Compound  Symmetry  System  Theory  V/N [Å3/atom]  experimental value
hexagonal Sn₂Pt₂Sc  P6₃/mmc, no. 194  -  DFT (r2SCAN)  21.3  -
monoclinic Fe₈Si₃O₁₆  Cm, no. 8  -  r²SCAN+U  10.3  -
tetragonal LaBN₂  I4/mcm, no. 140  -  r²SCAN+rVV10  13.3  LaBN2 (P-1): volume = 12.64 Å³/atom (diffraction)
Tl2PbSb2O5  Cm  no spin  vdW-DF-cx  19.7  -
PmTeCl  P4/nmm  -  r²SCAN+rVV10  26.6  -
Ca2NI  P63/mmc  -  r²SCAN+rVV10  22.4  -
tetragonal CrRbF₅  P4/m, no. 83  -  r²SCAN+U  16.5  -
tetragonal PdLaSi₃  I4mm, no. 107  -  DFT (PBE)  18.5  -